Computed values

Q: What does the RPA on formation and cohesion (on PBEsol's orbitals) give for Ti4Ga3 [P6/mmm, no. 191] (remark: from hcp Ti)?
A: The formation energy by the RPA is -0.46 eV per atom.

Q: What does the RPA on formation and cohesion (on r2SCAN's orbitals) give for WC-type niobium nitride [P-6m2, no. 187]?
A: The formation energy by the RPA is -1.23 eV per atom and the cohesive energy by the RPA is 7.10 eV per atom.
Experimentally, NbN (NaCl type, Fm-3m) has a cohesive energy of 7.405 eV per atom. Experimentally, NbN (phase not stated) has a formation enthalpy of -56.2 kcal/mol (298 K).

Task: estimate the the RPA on formation and cohesion (on PBEsol's orbitals) result for MgNi2Sb [Fm-3m].
Answer: formation energy by the RPA -0.26 eV per atom

Q: What does the RPA on formation and cohesion (on PBEsol's orbitals) give for Ag3Sb [Pmmn, no. 59]?
A: The formation energy by the RPA is 0.03 eV per atom and the cohesive energy by the RPA is 2.67 eV per atom.
Measurements on it find a formation enthalpy of 1.13 kJ/mol, or 0.002928 eV/atom (powder, EMF of galvanic cells).

Q: What does the RPA on formation and cohesion (on PBEsol's orbitals) give for BaInSn [P-6m2, no. 187] (remark: from fcc In and white Sn)?
A: The formation energy by the RPA is -0.62 eV per atom.

Task: estimate the the RPA on formation and cohesion (on PBEsol's orbitals) result for Ti2SnB [P63/mmc, no. 194] (remark: from hcp Ti and white Sn).
Answer: formation energy by the RPA -0.55 eV per atom

Task: estimate the the RPA on formation and cohesion (on PBEsol's orbitals) result for YAlGe [Cmcm, no. 63].
Answer: formation energy by the RPA -0.74 eV per atom and cohesive energy by the RPA 4.37 eV per atom

Task: estimate the the RPA on formation and cohesion (on PBEsol's orbitals) result for ZrAs [Fm-3m] (remark: from hcp Zr and grey As).
Answer: formation energy by the RPA -1.19 eV per atom

Task: estimate the the RPA on formation and cohesion (on PBEsol's orbitals) result for ScZnGa [P63mc].
Answer: formation energy by the RPA -0.57 eV per atom and cohesive energy by the RPA 3.02 eV per atom

Q: What does the RPA on formation and cohesion (on PBEsol's orbitals) give for Ba3TiO5 [I4/mcm, no. 140] (remark: from hcp Ti)?
A: The formation energy by the RPA is -3.12 eV per atom.

Task: estimate the the RPA on formation and cohesion (on PBEsol's orbitals) result for cubic Laves phase LaIr2.
Answer: formation energy by the RPA -0.66 eV per atom

Q: What does the RPA on formation and cohesion (on PBEsol's orbitals) give for LaCu2Ge2 [I4/mmm, no. 139]?
A: The formation energy by the RPA is -0.59 eV per atom.

Task: estimate the the RPA on formation and cohesion (on PBE's orbitals) result for LiPdH [P4/mmm].
Answer: formation energy by the RPA -0.37 eV per atom and cohesive energy by the RPA 2.83 eV per atom

Q: What does the RPA on formation and cohesion (on PBEsol's orbitals) give for YNiAl2 [Cmcm]?
A: The formation energy by the RPA is -0.67 eV per atom.

Q: What does the RPA on formation and cohesion (on PBEsol's orbitals) give for γ-In2S3 [P-3m1] (remark: from fcc In)?
A: The formation energy by the RPA is -0.67 eV per atom.
In experiments on In2S3 (I41/amd), the formation enthalpy is -0.738 eV/atom.

Q: What does the RPA on formation and cohesion (on PBEsol's orbitals) give for β-BaZn2As2 (remark: from grey As)?
A: The formation energy by the RPA is -0.78 eV per atom.